First-principles data

Crystal  Symmetry  System  Functional  Result  experiment
orthorhombic RuOCl2  Immm  at 6 GPa  r²SCAN+rVV10  electronic DOS in a window of about ±0.2 eV centered on the Fermi energy 0.237 states/eV per atom; Fermi velocity averaged over the Fermi surface 7.388 10⁵ m/s  -
Mg2Hg2S3Te  R3m  -  DFT-r2SCAN  bulk elastic modulus 52 GPa  -
beta′-ZnAg  -  -  MACE-MPA-0 (machine-learned potential)  atomic volume 16 Å^3/atom  volume = 15.72 Å³/atom (diffraction)
orthorhombic MoLaN3  Ama2  -  DFT-PBEsol  computed VBM–CBM gap 0.8 eV  -